Calculated properties

DFT-r2SCAN predicts that YAgAl (C2/m) has an unscreened free-carrier plasma energy ħω_p of 3.85 eV, a minimum Drude plasma frequency over polarization directions of 3.14 eV, a first (lowest) plasmon energy of 12.69 eV, a plasmonic quality factor −ε_1/ε_2 at 633 nm of 0.42, a fraction of incident sunlight absorbed by an opaque specimen of 41 % and a visible transmittance T_vis at a film thickness of 10 nm of 37 %.

r2SCAN+rVV10 predicts that AuS2Sb (R-3m) has an unsigned quadrupole coupling constant (QCC) of S of 7.07 MHz and a highest pure quadrupole resonance frequency of sulfur of 3.53 MHz.

DFT-r2SCAN predicts that Ba3MgSr4 (P4/mmm) has a plasma frequency of 2.15 eV, a root-mean-square Fermi velocity of 3.43 ×10⁵ m/s, a λ × ρ_0 of 45.3 ×10⁻¹⁶ Ω m², a plasma frequency along the direction where it is lowest of 1.27 eV, a Drude plasma energy (maximum over directions) of 2.47 eV and a resistivity–mean free path product along the best axis of 34.6 ×10⁻¹⁶ Ω m².

DFT-r2SCAN predicts that In2La6Pd (P-62m) has a nearest-neighbour bond length d(La–Pd) of 3.00 angstrom and a nearest-neighbour bond length d(La–In) of 3.43 angstrom.

DFT-r2SCAN predicts that AgF6HSr (P-1) has an E_above_hull of 12 meV atom⁻¹, an E_coh per atom of 3.69 eV atom⁻¹ and a density of 4.30 g/cm^3.

r2SCAN+rVV10 gives carbon (C) (R-3m) a lightness (L*) of 55, a CIE 1976 a* coordinate of 1, a colour coordinate b* of 1 and a chroma C* of 1.

DFT-r2SCAN predicts that Yb2MgS4 (Fd-3m) has an electric field gradient V_zz at Mg of -0.009 ×10²¹ V/m², an EFG asymmetry (Mg) of 0.17, an unsigned quadrupole coupling constant (QCC) of Mg of 0.045 MHz, a highest pure quadrupole resonance frequency of magnesium of 0.013 MHz, an electric field gradient V_zz at S of 1.23 ×10²¹ V/m² and an EFG asymmetry (S) of 0.24.

DFT-r2SCAN predicts that barium diamide (Ba(NH2)2) (I41/amd) has an average Bader volume per Ba atom of 27.5 Å^3, an average Bader volume per N atom of 21.4 Å^3 and an average Bader volume per H atom of 6.5 Å^3.

r2SCAN+rVV10 shifted to the HSE06 gap gives I2NbS2 (C2/m) a calculated optical absorption onset relative to E_g of 0.42 eV, a photon energy at which the direct absorption coefficient reaches 10 μm⁻¹ of 3.20 eV, an α_dir(589 nm) of 0.00 per μm and a photovoltaic efficiency limit of a 0.5 μm film from direct optical transitions of 10.3 %.

r2SCAN+rVV10 predicts that Cs2InKSb2 (Ibam) has a second-order elastic constant C44 of 4.2 GPa, a second-order elastic constant C55 of 12.8 GPa and a second-order elastic constant C66 of 4.7 GPa.

DFT-r2SCAN gives Cu2Ni3Pd4 (C2/m) a calculated band gap E_g of 0.00 eV.

GW (G₀W₀@r2SCAN) predicts that β-K2SO4-type dibarium silicate has a calculated band gap E_g of 7.48 eV.

DFT-r2SCAN predicts that Ge2Pd6Sb (P-62m) has a nearest-neighbour bond length d(Pd–Ge) of 2.48 angstrom and a nearest-neighbour bond length d(Pd–Sb) of 2.68 angstrom.

r2SCAN+rVV10 predicts that BrCl2La (P21/m) has an average Bader volume per La atom of 19.9 Å^3, an average Bader volume per Br atom of 34.0 Å^3 and an average Bader volume per Cl atom of 27.1 Å^3.

r2SCAN+rVV10 predicts that AlAs3NaSr2 (C2/m) has a nearest-neighbour bond length d(Al–As) of 2.45 angstrom, a closest As–As contact distance of 2.48 angstrom, a nearest-neighbour bond length d(Na–As) of 2.76 angstrom and a nearest-neighbour bond length d(Sr–As) of 3.09 angstrom.

r2SCAN shifted to the HSE06 gap predicts that O14P4Sn3Zn (P21/c) has a photon energy at which the direct absorption coefficient reaches 1 μm⁻¹ of 3.05 eV, a calculated optical absorption onset relative to E_g of 0.12 eV, a photon energy at which the direct absorption coefficient reaches 10 μm⁻¹ of 3.05 eV, an α_dir(589 nm) of 0.00 per μm and a photovoltaic efficiency limit of a 0.5 μm film from direct optical transitions of 3.0 %.

DFT-HSE06 predicts that F6KTiTl (P312) has a calculated direct band gap of 5.36 eV, a calculated band gap including spin-orbit coupling of 5.26 eV and a calculated direct gap E_g,dir with spin-orbit coupling included of 5.35 eV.

DFT-r2SCAN predicts that Mg2Pd4CuSb (R-3m) has an interband contribution to ε_2 at 3 eV of 9.3 and an interband contribution to ε_2 at 5 eV of 6.7.

DFT-r2SCAN predicts that O6Sb2W (P-1) has an effective mass of holes at an angle of 12° to [11−1] of 0.55 m_e, an effective mass of holes at an angle of 2° to [1−10] of 4.4 m_e and a hole effective mass m_h* at 17° from [001] of 7.5 m_e.

DFT-r2SCAN gives CrCuFeTe4 (P4122) a Te 5s orbital occupancy per atom of 1.8, an occupied Te 5s band centre relative to E_F of -11.51 eV, a Te 5p orbital occupancy per atom of 4.5 and an occupied Te 5p band centre relative to E_F of -3.15 eV.

DFT-r2SCAN gives AlF8Hg2Na (C2/m) an unsigned quadrupole coupling constant (QCC) of Al of 4.52 MHz and a highest pure quadrupole resonance frequency of aluminum of 1.29 MHz.

DFT-r2SCAN predicts that SrLaCu2O5 (P4/mmm) has a net magnetic moment μ of 0.00 Bohr magnetons per atom.

r2SCAN+rVV10 predicts that C8H12CdN10O2 (Cc) has an E_f of -0.17 eV atom⁻¹.

DFT-r2SCAN gives Au3CuY4 (Pmm2) a second-order elastic constant C44 of 29.9 GPa, a second-order elastic constant C55 of 0.8 GPa and a second-order elastic constant C66 of 44.5 GPa.

DFT-r2SCAN gives ErZn12 (I4/mmm) a V/N of 15.0 Å^3/atom. In experiments on it, the volume is 15.65 Å³/atom (diffraction).

r2SCAN+U gives BiF6Fe (R-3) a Bi 6s orbital occupancy per atom of 1.9, a VBM-referenced center of mass of the occupied Bi 6s partial DOS of -7.13 eV, a Bi 6p orbital occupancy per atom of 0.9, a VBM-referenced center of mass of the occupied Bi 6p partial DOS of -4.20 eV, a Fe 3d orbital occupancy per atom of 5.5 and a VBM-referenced center of mass of the occupied Fe 3d partial DOS of -5.76 eV.

r2SCAN+rVV10 predicts that Bi3InLa (P21/m) has a ratio of absorption cross-section to particle volume for a small sphere suspended in water at wavelengths of 400 to 700 nm of 12 μm²/μm³ and a ratio of absorption cross-section to particle volume for a small sphere suspended in water at wavelengths of 700 to 1350 nm of 3.9 μm²/μm³.

DFT-r2SCAN predicts that Mn3Ti5 (P4/mmm) has a Ti 3d orbital occupancy per atom of 2.9, an occupied Ti 3d band centre relative to E_F of -1.65 eV, a Mn 3d orbital occupancy per atom of 6.0 and an occupied Mn 3d band centre relative to E_F of -1.60 eV.

DFT-r2SCAN predicts that Y3CoGa3Ge2 (P-62m) has a fractional change in magnetic moment per fractional change in volume of 12.4 and a bulk modulus −V(∂P/∂V) of 86.3 GPa.

DFT-r2SCAN gives AgHf4Zn (P4/mmm) a plasma frequency of 3.18 eV, a root-mean-square Fermi velocity of 3.92 ×10⁵ m/s, a λ × ρ_0 of 20.7 ×10⁻¹⁶ Ω m², a plasma frequency along the direction where it is lowest of 2.47 eV, a Drude plasma energy (maximum over directions) of 3.48 eV and a resistivity–mean free path product along the best axis of 17.8 ×10⁻¹⁶ Ω m².

r2SCAN+rVV10 predicts that AgCl6Re (C2/m) has an E_above_hull of 27 meV atom⁻¹, an E_coh per atom of 3.17 eV atom⁻¹, a density of 4.34 g/cm^3 and a spin-orbit-corrected formation energy per atom of -0.788 eV atom⁻¹.

r2SCAN+rVV10 predicts that La3Se5 (P63/mcm) has a plasma frequency of 2.98 eV, a root-mean-square Fermi velocity of 12.5 ×10⁵ m/s, a λ × ρ_0 of 68.9 ×10⁻¹⁶ Ω m², a plasma frequency along the direction where it is lowest of 0.18 eV, a Drude plasma energy (maximum over directions) of 5.16 eV and a resistivity–mean free path product along the best axis of 23.0 ×10⁻¹⁶ Ω m².